Formula	Space group	experiment	Theory	Mean plasma frequency [eV]
hexagonal Ca2Zn2I	P6_3/mmc	-	r2SCAN+rVV10, from the Fermi surface	3.62
hexagonal Sc6ReSb2	P-62m	-	PBE, from the Fermi surface	1.64
Zr3NbFe8	R3m	-	r2SCAN, from the Fermi surface	3.28
cubic ScNi	Pm-3m	-	PBE, from the Fermi surface	6.26
LiYGe	P-62m	-	r2SCAN, from the Fermi surface	0.66
trigonal InNb2CS2	P-3m1	-	r2SCAN, from the Fermi surface	4.92
HfMoRh2Ge2	P21/m	-	r2SCAN, from the Fermi surface	2.29
orthorhombic UMoCo2	P222_1	-	r2SCAN, from the Fermi surface	1.72
orthorhombic Y3Ru2Si3	Cmcm	-	r2SCAN, from the Fermi surface	2.25
Cu4SeS3	R-3m	-	r2SCAN+rVV10, from the Fermi surface	3.84
1T-TaSe2	-	TaSe2 (P63/mmc): plasma energy 0.746 eV (single crystal, along c, polarised reflectivity)	r2SCAN, from the Fermi surface	4.51
hexagonal TiMoB4	P6/mmm	-	r2SCAN, from the Fermi surface	6.40
tetragonal Pd5AgSe	P4/mmm	-	r2SCAN+rVV10, from the Fermi surface	4.66
hexagonal Li5Ir2PdPt2	P-6m2	-	r2SCAN+rVV10, from the Fermi surface	6.67
CsAuCl3	P4/mbm	-	r2SCAN, from the Fermi surface	2.97
Co3Cu2Be2Al2	I4/mmm	-	PBEsol, from the Fermi surface	4.80
tetragonal MgHfBi	P4/nmm	-	r2SCAN, from the Fermi surface	3.66
hexagonal NiTe	-	-	r2SCAN+rVV10, from the Fermi surface	5.50
cubic SrMoO3	-	-	r2SCAN, from the Fermi surface	3.32
orthorhombic Sc3NiC4	Immm	-	r2SCAN+rVV10, from the Fermi surface	2.65
monoclinic PdNb2S6	C2/m	-	r2SCAN+rVV10, from the Fermi surface	1.65
tetragonal Ca5Sn3	I4/mcm	-	r2SCAN, from the Fermi surface	0.93
SrCaGa6	Imma	-	r2SCAN+rVV10, from the Fermi surface	3.77
trigonal Ca2Tl6N	P-3m1	-	r2SCAN+rVV10, from the Fermi surface	4.21